DFT (r2SCAN) gives Na2VS2F (No. 12) (under 8 GPa) a magnetic moment per atom of 0.00 μB per atom.
rev-vdW-DF2 gives ZnInN (No. 129) a V/N of 15.6 A^3/atom.
TASK gives Hg3CdS4 (No. 215) (in the unit cell of Pb3CdS4) a strong-absorption edge at α = 10 × 10⁴ cm⁻¹ of 1.732 eV, a R at 589 nm of 25.00 %, a real refractive index (589 nm) of 2.815, an optical extinction coefficient at a wavelength of 589 nm of 0.678, a real refractive index (193 nm) of 1.529 and an optical extinction coefficient at a wavelength of 193 nm of 0.058.
DFT (PBEsol) gives Pt2CoNiAl6 (No. 6) (biaxially strained by +4.5% in the (001) plane) a D(E) averaged from about 0.2 eV below to about 0.2 eV above E_F of 0.318 states/eV per atom, an energy relative to the unstrained structure of 48.59 meV per atom and a mean in-plane stress σ_∥ (positive = tensile) of 11.06 GPa.
hybrid DFT (HSE06) gives AuSnBi (No. 156) (remark: doubtful: it includes the strain energy of another functional's geometry) a heat of formation of 0.01 eV/atom.
DFT (PBEsol) predicts that RuGe (No. 191) has a V/N of 16.4 A^3/atom.
CHGNet 0.3.0 (machine-learned potential) predicts that VSnO4 (Pmc21) has a Voigt–Reuss–Hill shear modulus of 26.25 GPa, a Young's modulus E in the Hill approximation of 69.94 GPa, a polycrystalline Poisson's ratio ν (Hill average) of 0.332, a longitudinal sound velocity v_l (polycrystalline) of 4.511 km/s, a v_t (polycrystal) of 2.260 km/s and a θ_D^el of 324.5 K.
DFT (r2SCAN) gives Ga7Ge5 (No. 8) a V/N of 18.4 A^3/atom.
r²SCAN+D3(BJ)-ATM predicts that YGe3 (Cmcm) (at 4 GPa) has a V/N of 19.5 A^3/atom.
rev-vdW-DF2 gives TiMo2S8 (No. 164) (under 1 GPa) (remark: doubtful: the gap is so narrow that the bands may be crossed or inverted) a calculated smallest valence-to-conduction band gap at the same k-point of 0.131 eV.
LAK gives Ba3Lu2O6 (No. 139) (remark: doubtful: the cell isn't fully relaxed) a heat of formation of -3.31 eV/atom.
DFT (r2SCAN) predicts that Sr2SH2 (No. 164) (shear strain of +4.5% between the [1-100] and [0001] directions) has a median energy of optical excitations of 7.088 eV, an energy relative to the unstrained structure of 4.463 meV per atom and a shear component of the stress tensor of 1.500 GPa.
hybrid DFT (HSE06) gives Na3Eu3Sb2Bi (No. 189) a harmonic mean of the directional hole effective masses of 0.196 m_e and a largest atomic spin magnetic moment of 6.740 Bohr magnetons.
DFT (r2SCAN) predicts that TeSeO4 (No. 46) has a lattice parameter along the a axis of 6.745 angstrom, a length of lattice vector b of 12.55 angstrom, a c-axis lattice parameter of 4.430 angstrom, a theoretical density of 4.793 g/cm3, an avg. NN distance r_NN of 1.776 angstrom and a minimum first-shell coordination distance d_min of Te of 1.901 angstrom. In experiments on TeSeO4 (Cc), the density is 4.927 g/cm³ (X-ray diffraction).
rigid-ion Morse (force field) gives orthorhombic perovskite magnesium titanate a K_0 of 186 GPa. In the lab, MgTiO3 (R-3) shows a bulk modulus of 161 GPa (single crystal, high-pressure single-crystal X-ray diffraction).
DFT (r2SCAN) predicts that AlB7P6As2 (No. 156) has a lattice parameter along the a axis of 3.269 angstrom, a c-axis lattice parameter of 22.42 angstrom, a theoretical density of 3.507 g/cm3 and an avg. NN distance r_NN of 2.013 angstrom.
r²SCAN+SOC predicts that GaB3P2Sb2 (No. 38) has a V/N of 16.8 A^3/atom.
HLE17 predicts that Ga4P3Sb (No. 121) has a median energy of optical excitations of 4.372 eV.
DFT (r2SCAN) predicts that La3RuGa (No. 69) has a V/N of 26.4 A^3/atom.
DFT (r2SCAN) gives Nb5Co2 (No. 139) an elastic stiffness coefficient c33 of 276.1 GPa, an elastic stiffness coefficient c44 of 18.16 GPa, a polycrystalline Poisson's ratio ν (Hill average) of 0.418, a longitudinal sound velocity v_l (polycrystalline) of 5.161 km/s, a v_t (polycrystal) of 1.936 km/s and a θ_D^el of 260.7 K.
SevenNet-l3i5 (machine-learned potential) predicts that Zr4Ti2BSb2 (No. 38) (biaxially strained by -1% in the (100) plane) has a V/N of 19.2 A^3/atom.
DFT (LDA) gives AlB2-type zirconium diboride (uniaxially strained by -3% along [1-100]) a V/N of 9.6 A^3/atom. Measurements on unstrained ZrB2 (P6/mmm) find a volume of 10.18 Å³/atom (diffraction).
r²SCAN+D3(BJ) predicts that V2SSe3 (No. 25) (in the unit cell of Mo2SSe3) has a magnetic moment per atom of 0.33 μB per atom.
r²SCAN+rVV10+SOC predicts that MgIr2Al2 (No. 59) has a heat of formation of -0.62 eV/atom.
DFT (PBEsol) gives La3Mg4Lu (No. 123) (biaxially strained by +0.75% in the (001) plane) a D(E) averaged from about 0.2 eV below to about 0.2 eV above E_F of 0.994 states/eV per atom, an energy relative to the unstrained structure of 0.450 meV per atom and a mean in-plane stress σ_∥ (positive = tensile) of 0.301 GPa.
hybrid DFT (HSE06) predicts that Cu2C3S3 (P-1) (at 9 GPa) has a calculated energy band gap of 0.00 eV.
BLYP predicts that Sr2YScPd4Zn4 (No. 12) has a calculated energy band gap of 0.00 eV.
WC gives Ta3Pd2 (No. 139) (biaxially strained by -3% in the (100) plane) a D(E) averaged from about 0.2 eV below to about 0.2 eV above E_F of 0.737 states/eV per atom.
DFT (PBEsol) predicts that CaNbS3 (Pm-3m) has a V/N of 21.7 A^3/atom.
SCAN0 gives Al3AuO6 (No. 2) (under 2 GPa) a calculated energy band gap of 4.63 eV.
hybrid DFT (HSE06) predicts that cadmium diarsenide (No. 98) (+2% (110) biaxial strain, out-of-plane dimension fixed) has an avg. NN distance r_NN of 2.547 angstrom, a minimum first-shell coordination distance d_min of Cd of 2.758 angstrom and a first-shell Cd bond distance (max.) of 2.777 angstrom.
PET-MAD-S 1.6 (machine-learned potential) gives HgZn3STe3 (No. 160) a Voigt–Reuss–Hill shear modulus of 20.35 GPa, a Young's modulus E in the Hill approximation of 53.49 GPa, an elastic stiffness coefficient c11 of 75.23 GPa, an elastic stiffness coefficient c12 of 30.97 GPa, an elastic stiffness coefficient c13 of 32.16 GPa and an elastic stiffness coefficient c33 of 93.13 GPa.